Simulation summary

Within HSE06, NaLi2Br3 [Cmc21] is found to have a calculated Eg of 5.66 eV. Within HSE06, Ag2TeBr6 [P-31m] is found to have a calculated Eg of 2.68 eV. Within HSE06, Ag2InRhF8 [P-1] is found to have a calculated Eg of 3.20 eV. Ca3AsN [Imma] was studied in HSE06, where its calculated Eg equals 1.64 eV. anti-K2NiF4-type Sr4Sb2O was studied in HSE06, where its calculated Eg equals 1.56 eV. Zn2PdBr6 [C2] was studied in HSE06, where its calculated Eg equals 2.60 eV. Within HSE06, MgH2 [I41/amd] is found to have a calculated Eg of 4.61 eV. Ag3PS4 [Pmn21] was studied in DD-r2SCANH with spin-orbit coupling, where its calculated Eg equals 2.55 eV. Experiment gives it a band gap of 2.43 eV (powder, diffuse reflectance). Within HSE06, SmInSe2 [R-3m] (remark: 4f levels left out) is found to have a calculated Eg of 0.98 eV. Within DD-RSH-CAM with spin-orbit coupling, thenardite-type Cd2SiO4 is found to have a calculated Eg of 4.68 eV. Within r2SCAN, YTaB4 [P6/mmm] is found to have a calculated Eg of 0.00 eV. Within HSE06, CsBaP [F-43m] is found to have a calculated Eg of 1.53 eV. protoenstatite (MgSiO3) was studied in r2SCAN, where its calculated Eg equals 5.55 eV. In the lab, MgSiO3 (enstatite, Pbca) shows a band gap of 8.8 eV (300 K, normal-incidence specular reflectance). Within HSE06, CsAu3S2 [P-3m1] is found to have a calculated Eg of 2.62 eV. BiMgO(BO3) [Pnma] was studied in HSE06, where its calculated Eg equals 4.01 eV. Within HSE06, PbAlI5 [P4/n] is found to have a calculated Eg of 2.73 eV. Cs2Te3 [Cmc21] (start: r²SCAN) was studied in GW (G0W0 from r2SCAN), where its calculated Eg equals 1.44 eV. PbGa2Sb2O7 [R32] was studied in r2SCAN, where its calculated Eg equals 3.08 eV. Li2SnO2 [C2/c] was studied in HSE06, where its calculated Eg equals 1.89 eV. CaSiAsBr3 [P3m1] was studied in r2SCAN+D3, where its calculated Eg equals 2.07 eV. Within HSE06, Rb2SnO3 [Cmcm] is found to have a calculated Eg of 4.01 eV. Ba3PbCl8 [Pm-3m] was studied in HSE06, where its calculated Eg equals 5.17 eV. Within HSE06, SrS3 [P-421m] is found to have a calculated Eg of 2.60 eV. CaMg2Ga2N4 [C2/m] was studied in r2SCAN, where its calculated Eg equals 2.06 eV. Ca5Ag2Cd [I4/mcm] was studied in r2SCAN, where its calculated Eg equals 0.00 eV. Within HSE06, zinc blende SiC is found to have a calculated Eg of 2.22 eV. In experiments on it, the band gap is 2.2 eV (3C, bulk). LiBH4 [I-4] was studied in PBE, where its calculated Eg equals 6.08 eV. Within r2SCAN, LiPd2CuH [P4/mmm] is found to have a calculated Eg of 0.00 eV. Within HSE06, NaSrCoH6 [F-43m] is found to have a calculated Eg of 4.47 eV. CaPd2Zn3 [P6/mmm] was studied in r2SCAN, where its calculated Eg equals 0.00 eV. TlBaScBr6 [P-1] was studied in DD-r2SCANH with spin-orbit coupling, where its calculated Eg equals 5.07 eV. Within HSE06, LiCu2(BF4)F4 [P21/c] is found to have a calculated Eg of 3.62 eV.